Computed values

Crystal, Space group, Case, Method, Remark, Result, experiment
"niobium-doped MoSe2 containing 50 mol% MoTe2, with a dopant concentration of 10^20.2 cm⁻³, after growth in 10^−0.5 bar of hydrogen at 675 °C and anion share 0.6 followed by annealing at 650 °C", -, -, VASP (PBEsol with hybrid band edges), "in holes, at the solubility limit", log₁₀ of the upper limit on doping in cm⁻³ 20.90, -
ZnMg2O3, P-3m1, -, DFT (r2SCAN), -, computed bandgap energy 3.90 eV, -
Y2Ru2Al, Immm, -, DFT (r2SCAN), -, E_form -0.51 eV atom⁻¹, -
RbAlSe2O6, R-3m, -, DFT (r2SCAN), -, hole self-trapping energy 0.81 eV; self-trapped hole (STH) level above E_v 2.21 eV, -
LaYSe3, Pnma, -, "the study of doping limits (r²SCAN, against HSE06's band edges)", -, "E_pin(p-type) − E_VBM -0.30 eV; E_C − E_F at the n-type doping limit -0.21 eV; higher of the two doping limits, each measured into the gap from its band edge -0.21 eV", -
tetragonal BiOI, P4/nmm, -, r²SCAN+rVV10, -, computed band gap of the free-standing monolayer 1.92 eV, -
MnBrCl, Pmm2, -, r²SCAN+rVV10, -, largest atomic magnetic moment 4.22 μB; saturation magnetisation μ_0M_s 0.00 T; min(E_non-FM) − E_FM -78.5 meV per magnetic atom, -
MoSi2N4, P63/mmc, -, hybrid DFT (HSE06), -, computed minimum direct energy gap 2.60 eV, -
LiSr2Cu3Se4, Pmn21, -, hybrid DFT (HSE06), -, computed minimum direct energy gap 1.96 eV, -
(110)-oriented TaTl3Te4 surface, I-43m, -, "HSE06, with the vacuum from r²SCAN+rVV10", -, HSE06 ionization potential of the most stable surface 5.20 eV; electron affinity χ calculated with HSE06 3.25 eV, -
GdCu2Si2, I4/mmm, -, DFT (r2SCAN), -, density ρ 7.17 g/cm^3; decomposition energy ΔE_d (compound minus competing phases) -106 meV per atom; cohesive energy (E_coh) 4.84 eV atom⁻¹; density of states at the Fermi level 0.23 per eV per atom, -
Si(111) with mixed Cl/F/NC termination (1/3 ML each) under +3% strain, -, -, our DFT code (LDA), -, E_graft -0.628 eV per site; ionisation energy 7.00 eV; EA 6.73 eV, -
Ni Σ5(100) twist with Nb, -, -, our DFT code (PBE), -, specific grain-boundary energy 0.804 J/m²; solute segregation energy ΔE_seg -0.582 eV per solute; embrittling potency -0.327 eV per solute; segregation energy E_seg of the most weakly bound solute atom -0.582 eV, -
L12 Al3Zr, -, He_i defect, DFT (r2SCAN), -, He–host binding energy for a single guest atom -2.66 eV; ΔV_rel(He_i) 8.3 Å³; ΔM_tot of the cell on adding one He atom 0.00 μB, -
Nb2ThSi2C, P4/mmm, -, DFT (r2SCAN), -, mean atomic volume 17.3 Å^3/atom, -
Ru3NaCsAs3, P4mm, -, DFT (PBEsol), -, net magnetization 0.00 Bohr magnetons per atom, -
Al4Gd, Imma, H_i defect, DFT (r2SCAN), -, H–host binding energy for a single guest atom -0.37 eV; ΔV_rel(H_i) 3.4 Å³; ΔM_tot of the cell on adding one H atom 0.01 μB, -
ordered LiBr0.25Cl0.75, P-43m, -, DFT (r2SCAN), -, electronic part of the relative permittivity at the r²SCAN level 2.47, -
FeB-type CuYb, -, -, DFT (r2SCAN), -, mean atomic volume 21.5 Å^3/atom, volume = 23.21 Å³/atom (diffraction)
"20 nm of Si with 4×10²⁰ cm⁻³ As on 1×10¹⁷ cm⁻³ Ga, after 0.006 s at 1250 °C", -, -, our DFT code (PBEsol), -, drive-in distance 2.85 nm; resistance per square 291 Ω/sq; profile slope at x_j 0.318 nm/decade; active dopant concentration at the surface 22.2 10¹⁹ cm⁻³, -
(10-1)-oriented BeK2O2 surface, P21/c, -, r²SCAN+rVV10, -, γ_surf 0.44 J/m², -
CrB-type NiHf, -, -, DFT (r2SCAN), -, E_form -0.50 eV atom⁻¹, "formation enthalpy = -96.6 kJ/mol (298 K, direct synthesis calorimetry)"
"40 nm of Si with 4.6×10²⁰ cm⁻³ P on 1×10¹⁸ cm⁻³ In, after 0.0011 s at 1125 °C", -, -, VASP (r²SCAN) with the Fermi model, -, resistance per square 147 Ω/sq; active dopant concentration at the surface 23.0 10¹⁹ cm⁻³, -
Al8Ni12Si4H, P1, without spin polarization, DFT (r2SCAN), -, mean atomic volume 11.0 Å^3/atom, -
(101)-oriented Sn3Th5 surface, I4/mcm, -, DFT (PBE), -, work function Φ 3.44 eV, -
Al3Zr4Ge, Pmm2, -, DFT (r2SCAN), -, mean atomic volume 19.6 Å^3/atom, -
(210)-oriented GaPt2 surface, Fm-3m, -, DFT (PBE), -, work function Φ 4.88 eV, -
ZrMoP, P-62m, (11-21) surface, "PET-MAD (on structures that it relaxed, not DFT)", -, "E_a(N2(g) dissociative adsorption, MLIP//MLIP) 0.00 eV; dissociation barrier of adsorbed N2 (MLIP, on MLIP-relaxed structures) 0.78 eV", -
(101)-oriented RhNdSb surface, Pnma, -, "learned potential, on a structure that it relaxed and DFT didn't", -, MLIP adsorption energy E_ads of H at the MLIP-relaxed geometry -0.52 eV; E_ads(CH3) from MLIP relaxation 0.32 eV; adsorption energy difference E_ads(H) − E_ads(CH3) from MLIP relaxations -0.84 eV, -
PoO2, Fm-3m, -, DFT (r2SCAN), -, E_form -1.02 eV atom⁻¹, formation enthalpy = -60 kcal/mol (298 K)
3R-NbSe2, R3m, -, optB86b-vdW, -, mean atomic volume 21.9 Å^3/atom, volume = 21.62 Å³/atom (diffraction)
NiCsGe, Pnma, -, DFT (r2SCAN), -, density ρ 4.56 g/cm^3; cohesive energy (E_coh) 3.20 eV atom⁻¹; density of states at the Fermi level 0.247 per eV per atom, -